DFT results

DFT (PBEsol) gives Mg$_4$SnGe$_3$N$_8$ [P1] a mean electronic dielectric constant ε$_∞$ of 5.312 and a long-wavelength refractive index n$_∞$ averaged over polarisation directions of 2.305.
PET-OMAD-S (machine-learned potential) predicts that CsLiZnSe2 [I-4m2] has a shear modulus (VRH average) of 20.02 GPa, a VRH Young's modulus of 48.82 GPa, a stiffness matrix element C11 of 63.59 GPa, a stiffness matrix element C12 of 11.48 GPa, a stiffness matrix element C13 of 15.60 GPa and a stiffness matrix element C33 of 49.46 GPa.
DFT (PBEsol) gives AgCuMgSiSe$_4$ [I$\bar{4}$] a calculated E$_g$^dir of 0.660 eV.
DFT (r2SCAN) gives ZrAuZn2 [Fm-3m] (remark: doubtful: two programs disagree under PBEsol) a bulk resistivity at room temperature of 60 uOhm cm.
DFT (PBEsol) gives Sr$_2$GaTaO$_6$ [C2/m] a V/N of 12 Å³ per atom. In experiments on Sr2GaTaO6 (I4/m), the volume is 12.27 Å³/atom (298 K, diffraction).
DFT-LDA gives CaRhAl4Si2 [P4/mmm] a V/N of 17 Å³ per atom.
PET-OMat-S (machine-learned potential) predicts that AlNiCu [Imma] has a bulk modulus of 143 GPa.
AM05 gives Ca$_3$Ag$_2$Si [P4/mmm] a D(E) averaged from about 0.2 eV below to about 0.2 eV above E$_F$ of 0.489 states/eV per atom.